Simulation summary

crystal & space group & system & lab value & method & remark & result \\
\hline
CaCd$_{2}$P$_{2}$(11$\bar{2}$0) surface & P$\bar{3}$m1 & 6.5-Å-thick slab & bulk CaCd2P2 (P-3m1): band gap 1.58 eV (powder, photoluminescence) & PBE0@PBE & - & calculated E$_{gap}$ 1.75 eV \\
half-Heusler GePtTi & F$\bar{4}$3m & neutral point defect V$_{\mathrm{Ge}}$, 24-atom host supercell & - & PBE & - & average outward breathing displacement of the defect's nearest neighbours 0.031 Å; largest atomic shift in the host crystal 0.033 Å \\
β-MoSi2 & P6222 & (0001) surface, 11.0 Å film & MoSi2 (I4/mmm): work function 4.73 eV & rev-vdW-DF2 & - & work function φ 4.45 eV \\
Ba$_{2}$O$_{9}$SrTi$_{3}$ & P4mm & neutral point defect V$_{\mathrm{Ti}}$ (site 1 of 3), 30-atom host supercell & - & PBE & doubtful: the moment doesn't fit the electron count, so bands are partly filled on this k-mesh & net spin magnetic moment per cell 3.786 μ_B; maximum site-projected spin moment 0.459 μ_B \\
ordered InSe$_{0.5}$S$_{0.5}$ & R3m & point defect Te$_{\mathrm{Se}}$, substitution level 1/7 & - & PBE+D3(BJ) & - & substitution energy 0.57 eV \\
ordered Si$_{0.5}$Ge$_{0.5}$ & Cm & neutral point defect Ge$_{\mathrm{Si}}$ (next to 3 Ge and 1 Si), 36-atom host supercell & Si0.5Ge0.5 (alloy, amorphous): optical gap 1.43 eV (film, hydrogenated a-Si,Ge:H, about 50 at.% Ge, magnetron sputtered, Tauc plot) & r²SCAN & - & calculated largest eigenvalue gap in the neighborhood of the Fermi level 0.698 eV; calculated energy separation between the highest filled and lowest empty states 0.698 eV \\
GeO$_{8}$Ti$_{2}$V & Cmm2 & - & - & PBE & - & a-axis lattice constant 6.456 Å; unit cell dimension b 6.476 Å; c 5.903 Å \\
HfTi7N4 & Amm2 & S substituting for N (site 1 of 3), 1 in 8 & - & PET-OMat-S (machine-learned potential) & - & substitution energy 1.91 eV \\
Ni$_{2}$Pd(10$\bar{1}$0) surface & P$\bar{3}$m1 & 9.1-Å-thick slab & - & MACE-MPA-0 (machine-learned potential) & - & E$_{surf}$ 1.86 J m-2 \\
O'3-sodium nickelate(100) surface & C2/m & 10.1-Å-thick slab & - & r²SCAN & - & E$_{surf}$ 1.27 J m-2 \\
S$_{5}$TeW$_{3}$ & - & freestanding sheet & - & PBEsol & doubtful: the cell and its end members may not have kept one structure & mixing energy relative to isostructural WTe$_{2}$ and WS$_{2}$ sheets 10.37 meV per atom \\
ordered Zn$_{0.25}$Cd$_{0.75}$Se & P$\bar{4}$3m & neutral point defect V$_{\mathrm{Se}}$, 32-atom host supercell & - & PBE & - & calculated largest eigenvalue gap in the neighborhood of the Fermi level 1.356 eV; calculated energy separation between the highest filled and lowest empty states 1.356 eV \\